First-principles data

Hf2N2Se (space group #194) was studied in LDA, where its static dielectric constant κ equals 21.3.
AgMnO2 (space group C2/m) was studied in r2SCAN (remark: not the ground state), where its volume per atom equals 12.5 Å3/atom.
Within r2SCAN, Ac2SeSBr2 (space group #115) ((001) plane strained biaxially by +1.5%, remaining dimensions unchanged) is found to have a lowest optical phonon frequency at Γ (imaginary shown as negative) of 48.51 cm-1, an average high-frequency dielectric constant of 4.489, a polarization-averaged long-wavelength refractive index of 2.119 and a double refraction (ne − no) of -0.111.
Within r2SCAN, FePt2Cd (space group P4/mmm) is found to have a lowest optical phonon frequency at Γ (imaginary shown as negative) of 74.98 cm-1.
Within r²SCAN+rVV10, CsSbTeO6 (space group #149) is found to have an E_form of -1.54 eV/atom.
LuAl2Si2 (space group #164) (under biaxial strain of -0.8% in the (0001) plane) was studied in HSE06, where its electronic DOS in a window of about ±0.2 eV centered on the Fermi energy equals 0.266 states/eV per atom, its strain energy equals 1.217 meV/atom and its average in-plane stress (tensile positive) equals -1.281 GPa.
Within HSE06, Be4Te3O (space group P-43m) is found to have an electron effective mass of 0.40 m_e.
BaSrZnSeO6 (space group #216) was studied in HSE06, where its D_calc equals 6.389 g cm⁻³, its mean nearest-neighbour distance equals 2.031 Å, its a-axis length equals 7.850 Å, its mean Ba–neighbor distance (12 nearest neighbors) equals 2.780 Å and its mean Sr–neighbor distance (12 nearest neighbors) equals 2.780 Å.
Within HISS, HfPtS2 (space group #166) is found to have a calculated energy band gap of 0.00 eV.
Within LDA, Sn3MoS6Se2 (space group #156) is found to have an electronic DOS in a window of about ±0.4 eV centered on the Fermi energy of 0.239 states/eV per atom.
Within PBEsol, ZrCuSn (space group #187) (remark: doubtful) is found to have a phonon resistivity ρph perpendicular to c at room temperature of 122.8 micro-ohm cm, a phonon-limited resistivity along the c axis at room temperature of 80.12 micro-ohm cm, a λ of 0.378 and a mean free path of electrons at room temperature of 5.987 nm.
Within MACE-MPA-0 (machine-learned potential), NbO2 (space group #205) is found to have a maximum phonon frequency at Γ (simulation cell) of 425.3 cm-1.
Within PBEsol, Sc3InAl2N6 (space group #164) is found to have a volume per atom of 10.5 Å3/atom.
In3BP4 (space group Pmm2) was studied in QSGW, where its calculated energy band gap equals 1.28 eV.
Within LAK, Ru2CdAl3 (space group Cmmm) is found to have an electronic DOS in a window of about ±0.2 eV centered on the Fermi energy of 0.297 states/eV per atom.
Within r²SCAN+rVV10, LiTlS (space group P4/nmm) is found to have a D_calc of 6.304 g cm⁻³, a mean nearest-neighbour distance of 2.656 Å, an a-axis length of 3.922 Å, a cell parameter along the c axis of 8.334 Å and a ⟨d⟩ from the Li site to its 8 NNs of 2.598 Å.
NbRuRhPt (space group #47) was studied in PBEsol, where its a-axis length equals 3.796 Å, its length of lattice vector b equals 3.862 Å, its cell parameter along the c axis equals 3.959 Å, its D_calc equals 14.08 g cm⁻³ and its mean nearest-neighbour distance equals 2.708 Å.
Mg2CuAlSe4 (space group I-42m) (+1.5% biaxial strain in the (100) plane) was studied in PBEsol, where its volume per atom equals 23.8 Å3/atom.
Within SCAN, Ti2SiC (space group P4/mmm) (remark: doubtful: the cell and its end members may not have kept one structure) is found to have an energy relative to the composition-weighted average of TiC and TiSi in their Fm-3m forms of 446.5 meV/atom.
Within r2SCAN, γ-Ge3N4 (space group Fd-3m) is found to have an a-axis length of 8.215 Å, a D_calc of 6.563 g cm⁻³, a mean nearest-neighbour distance of 1.921 Å, a shortest Ge–neighbor distance in the first coordination shell of 1.894 Å and a first-shell Ge bond distance (max.) of 1.990 Å. In the lab, Ge3N4 (Fd-3m) shows a = 8.213 Å (powder, X-ray diffraction) and a density of 6.57 g/cm³ (γ, spinel).
Sr2CdO3 (space group #164) was studied in PBEsol, where its B0 equals 107 GPa.
Within rev-vdW-DF2, Zr2Al (space group #194) (using the Ti2Al cell parameters) (remark: without LO-TO splitting) is found to have a maximum zone-center phonon frequency (no LO-TO splitting) of 399 cm-1.
Within PBEsol, In2BSb3 (space group P3m1) is found to have an elastic stiffness constant C44 of 21.58 GPa, a VRH Poisson's ratio of 0.321, a Vickers hardness (empirical model) of 3.103 GPa, a longitudinal sound velocity vl (polycrystalline) of 3.657 km/s, a vt (polycrystal) of 1.879 km/s and a Debye temperature from elastic constants of 204.4 K.
3C-SiC (shear strain of +2.25% between the [110] and [001] directions) was studied in PBEsol on HSE06 bands with spin–orbit coupling, where its mean mobility of electrons over crystal directions at room temperature equals 2100 cm2/V·s and its isotropically averaged hole mobility (T = 300 K) equals 344.9 cm2/V·s. In experiments on unstrained SiC (3C, F-43m), the electron mobility is 1000 cm²/(V s) (300 K, Hall mobility). In experiments on unstrained SiC (F-43m), the hole mobility is 100 cm²/(V s) (295 K, Hall mobility).